DFT results

Compound & Space group & Method & Remark & Result & experiment \\
\hline
TlPb2OsO6 & P21/c & DFT-r2SCAN & - & spontaneous magnetization 0.075 T; spin polarization of the density of states at the Fermi level 98 % & - \\
BiHf$_{8}$ & I4/mmm & DFT-r2SCAN & - & atomic volume 22.6 Å³/atom & - \\
Au$_{2}$Ag$_{3}$Cu$_{2}$ & Cmmm & DFT-r2SCAN & - & ε$_{2}$^inter(0.5 eV) 79; ε$_{2}$^inter(0.75 eV) 42; ε$_{2}$^inter(1 eV) 26; ε$_{2}$^inter(1.25 eV) 14; ε$_{2}$^inter(1.5 eV) 7.7; ε$_{2}$^inter(2 eV) 5.9 & - \\
K6PbBr8 & R-3 & r²SCAN+rVV10 & - & energy above the hull (EAH) 32 meV per atom; cohesion energy 3.13 eV atom⁻¹; theoretical density 3.46 g/cm3; energy of formation including the spin-orbit interaction -1.748 eV atom⁻¹ & - \\
Co$_{2}$Rb$_{5}$O$_{4}$ & P$\bar{1}$ & DFT-r2SCAN & - & atomic volume 22.9 Å³/atom & - \\
Sn$_{3}$Ni$_{4}$Sr$_{2}$Sb & P$\bar{4}$m2 & DFT-r2SCAN & - & formation energy per atom -0.43 eV atom⁻¹ & - \\
inverse spinel cobalt orthotitanate & Imma & r²SCAN+U & - & shear modulus of elasticity 62.3 GPa; elastic modulus (E) 167 GPa; Poisson's ratio ν 0.34; theoretical density 5.03 g/cm3; K 174 GPa; universal anisotropic index 0.75 & Co2TiO4 (Fd-3m): density 5.1 g/cm³; Co2TiO4 (alloy, Fd-3m): bulk modulus 162 GPa (ultrasonic pulse echo) \\
Ga$_{2}$AuCa$_{2}$ & C2/m & DFT-r2SCAN & - & unscreened Drude ħω_p 3.30 eV; minimum unscreened plasma energy over polarizations 2.37 eV; lowest plasmon energy ħω_pl 12.16 eV; −ε$_{1}$/ε$_{2}$ at 633 nm 0.39; total solar absorptance of an opaque surface 40 %; visible light transmittance of a 10 nm film 32 % & - \\
LaRbF$_{4}$ & Pnma & DFT-r2SCAN & - & shear modulus of elasticity 25.7 GPa; elastic modulus (E) 67.4 GPa; Poisson's ratio ν 0.31; theoretical density 4.96 g/cm3; K 58.0 GPa; universal anisotropic index 0.32 & - \\
ZnLiCsTe$_{2}$ & I$\bar{4}$m2 & r²SCAN+rVV10 & - & atomic volume 30.7 Å³/atom & - \\
SnPdY & Pnma & DFT-r2SCAN & - & V$_{zz}$(Sn) 11.6 ×10²¹ V/m²; asymmetry parameter η of the Sn EFG tensor 0.03 & - \\
orthorhombic potassium calcium fluoride & Pnma & DFT-r2SCAN & - & shear modulus of elasticity 24.2 GPa; elastic modulus (E) 62.9 GPa; Poisson's ratio ν 0.30; theoretical density 2.73 g/cm3; K 52.8 GPa; universal anisotropic index 0.29 & KCaF3 (Pnma): density 2.67 g/cm³ (single crystal, laser host, lightly Yb-doped) \\
Y$_{6}$P$_{2}$Se$_{3}$S & C2/m & DFT-r2SCAN & - & barycentre of the filled part of the S 3p band referenced to the Fermi energy -5.55 eV & - \\
AuCa$_{3}$O & Pm$\bar{3}$m & DFT-r2SCAN & - & formation energy per atom -1.60 eV atom⁻¹ & - \\
RbGeVI$_{6}$ & P312 & r²SCAN+U+rVV10 & - & in-plane (ab) electron effective mass 7.8 m0; m$_{e}$* along c 23 m0 & - \\
EuTc2O8 & P-3m1 & r²SCAN+rVV10 & - & ε$_{2}$^inter(0.5 eV) 11; ε$_{2}$^inter(0.75 eV) 8.6; ε$_{2}$^inter(1 eV) 3.3; ε$_{2}$^inter(1.25 eV) 0.87; ε$_{2}$^inter(1.5 eV) 0.00; ε$_{2}$^inter(2 eV) 0.12 & - \\
NpPdSrO$_{6}$ & P$\bar{3}$1c & DFT-r2SCAN & - & V$_{zz}$(Sr) -5.76 ×10²¹ V/m²; asymmetry parameter η of the Sr EFG tensor 0.00; abs(C$_{Q}$) for Sr 42.5 MHz; highest Sr NQR frequency 7.08 MHz; V$_{zz}$(O) 11.1 ×10²¹ V/m²; asymmetry parameter η of the O EFG tensor 0.40 & - \\
PbAuLa & P6$_{3}$/mmc & DFT-r2SCAN & - & N(E$_{F}$) 0.18 per eV per atom & - \\
SmPrCl$_{3}$ & C2/m & DFT-HSE06 & 4f levels left out & calculated minimum vertical gap between the valence and conduction bands 1.12 eV & - \\
Sr7Al10 & R-3m & DFT-r2SCAN & - & bandwidth of hyperbolic dispersion 0.00 eV; ⟨ε$_{2}$^inter⟩ (800–2500 nm) 34 & - \\
PtBaAs$_{2}$ & Cm & r²SCAN+rVV10 & - & minimum Pt–As interatomic distance 2.48 Å; distance between nearest arsenic atoms 2.49 Å; minimum Ba–Pt interatomic distance 3.16 Å & - \\
Pt$_{3}$MgB & R$\bar{3}$m & DFT-r2SCAN & - & formation energy per atom -0.61 eV atom⁻¹ & - \\
HgAg$_{2}$Br$_{3}$Cl & Cm & r²SCAN+rVV10 & - & average Bader charge of Ag 0.54 e; average Bader charge of Hg 0.79 e; average Bader charge of Br -0.44 e; average Bader charge of Cl -0.56 e & - \\
SnNi$_{7}$Sb$_{2}$ & I4/mmm & DFT-r2SCAN & - & lightness in the CIE L*a*b* color space 81; a* (CIELAB colour) 4; yellowness (b*) 11; C* (CIELAB color) 11 & - \\
VHfAt$_{6}$ & P$\bar{3}$1m & r²SCAN+rVV10 & - & formation energy per atom -0.69 eV atom⁻¹ & - \\
Zn$_{7}$La$_{6}$ & R$\bar{3}$m & DFT-r2SCAN & - & N(E$_{F}$) 0.85 per eV per atom & - \\
Ce$_{2}$Sb & I4/mmm & r²SCAN+rVV10 & - & reflectivity (450 nm) 40 %; reflectivity (550 nm) 42 %; reflectivity (633 nm) 43 %; reflectivity (650 nm) 44 % & - \\
PtAgKF$_{6}$ & P$\bar{3}$1c & DFT-r2SCAN & - & electron density-of-states effective mass 3.0 m0; electron effective density of states (Nc) at 300 K 1.3e+20 cm^-3; energy difference between the first and second conduction bands 0.28 eV; hole effective mass 5.2 m0; hole density-of-states effective mass 15 m0; effective density of states in the valence band at 300 K 1.4e+21 cm^-3 & - \\
Ag$_{2}$MgLa$_{8}$ & C2/m & DFT-r2SCAN & - & V$_{zz}$(Mg) 0.76 ×10²¹ V/m²; asymmetry parameter η of the Mg EFG tensor 0.46; abs(C$_{Q}$) for Mg 3.64 MHz; highest Mg NQR frequency 1.05 MHz; V$_{zz}$(Ag) 2.68 ×10²¹ V/m²; asymmetry parameter η of the Ag EFG tensor 0.83 & - \\
LaMgSn6 & P4/mmm & DFT-r2SCAN & - & real part of the relative permittivity at 633 nm -28; ε″(633 nm) 23 & - \\
CaGa2S4 & Fddd & DFT-r2SCAN & - & energy above the hull (EAH) 0.0 meV per atom; cohesion energy 4.12 eV atom⁻¹; theoretical density 3.31 g/cm3 & - \\
Hf$_{4}$SiC$_{2}$ & Cmcm & DFT-r2SCAN & - & average Bader charge of Hf 1.58 e; average Bader charge of Si -1.86 e; average Bader charge of C -2.22 e & - \\